Computed values

| Compound | Symmetry | Functional | Elastic modulus C33 [GPa] | Elastic modulus C44 [GPa] | Elastic modulus C66 [GPa] | expt. |
|---|---|---|---|---|---|---|
| HgIn2Te4 | I-42m | LAK | 35.4 | 17.5 | 23.5 | C33 44.7 GPa (defect stannite, single crystal, 77 K, ultrasonic), C44 21.4 GPa (defect stannite, single crystal, 77 K, ultrasonic), C66 24.1 GPa (defect stannite, single crystal, 77 K or room temperature, ultrasonic pulse superposition) |
| CaB3O3(OH)5·4H2O | P21/c | revTPSS | 46.9 | 17.1 | 14.8 | - |
| beta-B2HfO5 | - | LDA | 469 | 159 | 144 | - |
| half-Heusler CoSbTi | - | RPBE | 245 | 65.8 | 65.8 | - |
| zincblende HgSe | - | LDA | 68.1 | 23.3 | 23.3 | C44 22 GPa (cubic) |
| zircon-type GdO4V | - | r2SCANh | 323 | 47.4 | 14.8 | - |
| corundum-type O3V2 | R-3c | rev-vdW-DF2 | 354 | 136 | 85.5 | C33 316 GPa (high-temperature metallic phase, 298 K), C44 80 GPa (high-temperature metallic phase, 273 K) |
| wulfenite (MoO4Pb) | I41/a | vdW-DF3-opt2 | 95.2 | 27.0 | 40.9 | C33 95.2 GPa (single crystal, 293 K), C44 26.7 GPa (experiment of Coquin 1971), C66 33.7 GPa (experiment of Coquin 1971) |
| rhombohedral Bi2Se3 | R-3m | PBE | 3.4 | 1.6 | 23.3 | - |
| sphalerite-type CdSe | - | r2SCAN+D4 | 64.2 | 22.3 | 22.3 | - |
| orthorhombic O3TiY | - | revPBE+D3 | 288 | 68.5 | 98.4 | - |
| tephroite (Mn2O4Si) | - | BEEF-vdW | 218 | 40.4 | 29.1 | - |
| triclinic CuWO4 | P-1 | revTPSS | 182 | 71.1 | 71.7 | - |
| tetragonal zircon BiO4V | I41/amd | revTPSS | 279 | 35.1 | 9.8 | - |
| AlC3Ta4 | P63/mmc | rVV10 | 406 | 130 | 154 | - |
| CaCu5-type LaNi5 | P6/mmm | r2SCAN+D4 | 288 | 68.0 | 52.3 | C33 230 GPa (hexagonal), C44 59.9 GPa (hexagonal) |